Simulation summary

Calculations on TiPbO4 (No. 109) with HSE06 yield a calculated Eg^dir of 2.52 eV.
Calculations on HgMg2S3 (No. 43) with HSE06 yield a calculated Eg^dir of 2.78 eV.
Calculations on SnPdS (No. 198) with r²SCAN yield a calculated Eg^dir of 0.55 eV.
With B3LYP, we obtain for Ag2Al2SeS3 (C2) a calculated Eg^dir of 3.16 eV, a calculated band gap in the presence of spin-orbit coupling of 3.09 eV, a D_calc of 3.98 g/cm^3 and a signed distance to the hull of all other phases (positive above) of 4 meV atom⁻¹.
Calculations on Ga4CdSb4S (No. 160) with HSE06 yield a calculated Eg^dir of 0.76 eV.
In experiments on Li3VO4 (Pmn21), the optical gap is 3.87 eV (single crystal, UV-visible transmission edge). With HSE06, we obtain for Li3VO4 (Pmn21) a calculated Eg^dir of 5.95 eV, a D_calc of 2.68 g/cm^3 and a signed distance to the hull of all other phases (positive above) of -153 meV atom⁻¹.
With r2SCAN+rVV10, we obtain for ZrHf2N4 (No. 63) a calculated Eg^dir of 0.45 eV.
Calculations on Sc6TeO12 (No. 148) with HSE06 yield a calculated Eg^dir of 5.41 eV and a calculated band gap in the presence of spin-orbit coupling of 5.41 eV.